Calculated properties

Compound, Symmetry, Case, Method, Remark, Result, experiment
PdNiSn4, P4/mmm, -, r²SCAN, -, computed VBM–CBM gap 0.00 eV, -
La2Cl3I3, P-6, -, SG4, -, m_e* 1.45 mₑ, -
YPt3B, P4mm, -, BEEF-vdW, -, enthalpy of formation -0.90 eV/atom, -
Be2SrAs2, "I4/mmm, no. 139", -, HSE06, -, enthalpy of formation -0.72 eV/atom, -
ZnSe, P6422, -, Stillinger-Weber (force field), -, highest zone-center phonon frequency of the computed cell 281.6 1/cm, -
zirconium tritelluride, "P21/m, no. 11", -, HISS, -, computed VBM–CBM gap 0.00 eV, "band gap 0 eV (monoclinic, a metal, no gap)"
ZnCdGa4O8, C2/m, +1.2% shear strain between [001] and [010], GGA-PBEsol, doubtful, ⟨ε_∞⟩ 4.710; mean long-wavelength refractive index 2.170, -
HgGaAsS, R3m, -, GGA-PBEsol, -, modulus of rigidity (Hill average) 29.08 GPa; Young's modulus (Voigt–Reuss–Hill average) 75.73 GPa; single-crystal elastic constant C11 102.7 GPa; single-crystal elastic constant C12 40.19 GPa; single-crystal elastic constant C13 40.51 GPa; single-crystal elastic constant C33 129.8 GPa, -
InGaSTe, P-3m1, -0.5% biaxial strain in the (0001) plane, rVV10, -, mean atomic volume 29.1 A^3/atom, -
Zn4Ag3Rh, "P4/mmm, no. 123", -, r²SCAN, -, "near-Fermi-level density of states (DOS, window half-width ≈ 0.2 eV) 0.251 states/eV per atom", -
AuSc3O6, "P-1, no. 2", -, SOGGA11, -, m_e* 1.87 mₑ, -
ordered Mg0.5Hg0.5Se0.75Te0.25, "P3m1, no. 156", "+2% biaxial strain parallel to (0001), zero out-of-plane strain", GW (G0W0 from HSE06), -, computed minimum direct band gap 0.961 eV, -
Rh7Ru, "Fm-3m, no. 225", -, GGA-PBEsol, -, compression modulus 303 GPa, -
Ru4MoSc3, "P4/mmm, no. 123", -, SOGGA, -, enthalpy of formation -0.35 eV/atom, -
Cd9InSb2, P-3m1, -, GGA-PBEsol, -, mean atomic volume 23.0 A^3/atom, -
Cs4TeHI, I4mm, -, r²SCAN, -, m_e* 0.41 mₑ, -
CrW2Se4Te2, "P3m1, no. 156", uniaxially strained by -3.6% along [0001], r²SCAN, not the ground state; doubtful, computed VBM–CBM gap 0.72 eV, -
Cd2AgCuBa2S5, "Cm, no. 8", -, GGA-PBEsol, -, lowest ω_opt(Γ) (< 0 if imaginary) 41.37 1/cm, -
ordered Rb0.5K0.5CdAs, "P-3m1, no. 164", lattice fixed to that of RbKCd2P2, HSE12, -, computed VBM–CBM gap 0.99 eV, -
lithium tetrathiophosphate, "I-42m, no. 121", lattice fixed to that of Li3PSe4, GGA-PBEsol, without LO-TO splitting, highest-frequency Γ mode without LO–TO splitting 501 1/cm, -
PbCa3S4, "P4/mmm, no. 123", under 4 GPa pressure, HSE06, -, computed minimum direct band gap 1.600 eV, -
CsYIn2I6, R3, -, GGA-PBEsol, -, m_e* 2.11 mₑ, -
NiCu2SiO4, "P2/m, no. 10", -, vdW-DF-cx, doubtful: it includes the strain energy of another functional's geometry, enthalpy of formation -1.42 eV/atom, -
ordered PtSe1.2Te0.8, "P3m1, no. 156", under 2 GPa pressure, rVV10, without LO-TO splitting, highest-frequency Γ mode without LO–TO splitting 193 1/cm, -
LiKO, "F-43m, no. 216", -, LDA, -, m_e* 0.45 mₑ, -
ordered Mg0.2Zn0.8S0.2Se0.8, "R3m, no. 160", under 4.5 GPa pressure, r²SCAN, -, volumetric change -6.017 %, -
PdTiGe, "P-62m, no. 189", +3.6% isotropic strain within the (0001) plane, HSE06, -, mean atomic volume 15.7 A^3/atom, "unstrained PdTiGe (P-62m): volume 15.52 Å³/atom (293 K, diffraction)"
Nb4Pt, Fmmm, -, r²SCAN, -, "near-Fermi-level density of states (DOS, window half-width ≈ 0.2 eV) 1.035 states/eV per atom", -
BaSr2Cu, P4mm, -, GGA-PBEsol, -, in-plane ρλ product 19.74 10⁻¹⁶ Ω m²; c-axis resistivity–mean free path product 28.05 10⁻¹⁶ Ω m²; isotropic Poisson ratio (VRH) 0.247; longitudinal wave speed c_L in a polycrystal 2.773 km s⁻¹; transverse elastic wave velocity in the polycrystal 1.607 km s⁻¹; Debye temperature (elastic) 156.7 K, -
dicalcium germanide, "Fm-3m, no. 225", +1.5% isotropic strain within the (001) plane, r²SCAN, -, crystallographic density D_x 2.673 g cm⁻³; average nearest-neighbor distance ⟨d_NN⟩ 3.136 angstrom; shortest Ge nearest-neighbour distance 3.136 angstrom; d_max from Ge to its first coordination shell 3.136 angstrom; perpendicular strain ε_⊥ along the (001) normal -0.442 %, -
AlZnAgSc, "F-43m, no. 216", "+3% biaxial strain parallel to (001), zero out-of-plane strain", LDA, -, mean Fermi speed 7.627 10⁵ m/s; E(ε) − E(0) 18.39 meV atom⁻¹; average in-plane stress (tensile positive) 6.012 GPa, -
Ba5SrO2Se4, C2/m, -, HSE06, -, enthalpy of formation -2.27 eV/atom, -